First-principles data

Calculations on NaLiNb2O6 (R3) with MACE-MPA-0 (machine-learned potential) yield a mean atomic volume of 12.0 A^3/atom.
Calculations on MoO₃ (Ama2) with PBE+D3(BJ) yield a ΔEf of -1.89 eV atom⁻¹. When MoO3 (orthorhombic MoO3 type, Pnma) is measured, the formation enthalpy is -1.955 eV/atom (298 K).
Calculations on MgGe₃Zn₂O₆ (P3m1) with rVV10 yield a calculated lowest direct band-gap energy E_dir of 0.748 eV.
With r²SCAN, we obtain for Ga₂NAs (P3m1) (+1.2% isotropic strain within the (0001) plane) an out-of-plane strain ε⊥ for the (0001) orientation of -0.608 %.
With rev-vdW-DF2, we obtain for 1T-TiTe₂ (-0.8% isotropic strain within the (0001) plane) a mean atomic volume of 26.2 A^3/atom. In experiments on unstrained TiTe2 (P-3m1), the volume is 26.76 Å³/atom (diffraction).
Calculations on MoWS₃Se (Cm) (-0.75% isotropic strain within the (100) plane) with HSE06@PBE yield a calculated lowest direct band-gap energy E_dir of 1.940 eV.
With SCAN, we obtain for Al₂Ga₂P₃As (R3m) (remark: doubtful: it includes the strain energy of another functional's geometry) a ΔEf of -0.57 eV atom⁻¹.
Calculations on LiOsO3 (R-3c) with GGA-PBE yield a mean atomic volume of 10.1 A^3/atom.
Calculations on TiZrSi₂ (Pmmm) with MACE-MPA-0 (machine-learned potential) yield a B0 of 116 GPa.
With GGA-PBEsol, we obtain for C15 Cr₂Nb (+2.4% isotropic strain within the (001) plane) a DOS within ~0.2 eV of EF of 1.047 states/eV per atom, an E_strained − E_unstrained of 11.18 meV/atom and a direction-averaged in-plane stress σip (positive for tension) of 5.229 GPa.
Calculations on InSc₂N₃ (P4/mmm) with r²SCAN yield an elastic stiffness coefficient c33 of 338.8 GPa, an elastic stiffness coefficient c44 of 150.4 GPa, a Poisson's ratio (Hill) of 0.223, a longitudinal sound velocity vl (polycrystalline) of 8.177 km s⁻¹, an aggregate shear-wave velocity VS of 4.882 km s⁻¹ and a Debye temperature derived from elastic moduli of 706.1 K.
With GGA-PBE, we obtain for Ag6MnO4 (P63mc) a net spin moment of 0.17 μB/atom.
With GGA-PBEsol, we obtain for SnK₂Cl₆ (P2₁/c) a ΔE (vs. P4/mnc phase) of -3.91 meV/atom.
With GGA-PBEsol, we obtain for ZrGeO₄ (Pmn2₁) a calculated VBM–CBM gap of 1.96 eV.
Calculations on GeSi₅ (Cmc2₁) with GGA-PBE yield a calculated lowest direct band-gap energy E_dir of 0.532 eV.
Calculations on Ni₃Pd (Cmmm) with GGA-PBE yield a mean atomic volume of 12.1 A^3/atom.
With r²SCAN, we obtain for 2H delafossite GaCuO₂ a calculated VBM–CBM gap of 1.27 eV. In experiments on GaCuO2 (phase not stated), the optical gap is 3.6 eV (direct absorption edge, at F and L points).
Calculations on Ti₂MoZrSi₄ (Pmmm) with BLYP (remark: doubtful: it includes the strain energy of another functional's geometry) yield a ΔEf of -0.14 eV atom⁻¹.
Calculations on PtCoB2 (Pmn21) with GGA-PBE yield a DOS within ~0.2 eV of EF of 0.409 states/eV per atom.
Calculations on GeBi2Sb2Te7 (P3m1) (-1% biaxial strain in the (0001) plane) with DFT-LDA (remark: doubtful: the gap is so narrow that the bands may be inverted) yield an electron band mass of 0.11 m0.
Calculations on NbHf₂TiO₈ (Cmm2) (+3% [001]/[100] shear strain) with vdW-DF2 yield a largest on-site spin moment of 0.440 Bohr magnetons.
With rev-vdW-DF2, we obtain for Al₂SrTe₄ (I422) (same cell size and shape as BaAl₂Te₄) a lowest ω_opt(Γ) (< 0 if imaginary) of 29.47 cm^-1.
Calculations on Li2Rh2NiSi2 (Pbam) with GGA-PBE yield a net spin moment of 0.00 μB/atom.
With PET-OMAD-S (machine-learned potential), we obtain for Al₂GaInSb₄ (Pmm2) (P = 3 GPa) a mean atomic volume of 28.6 A^3/atom.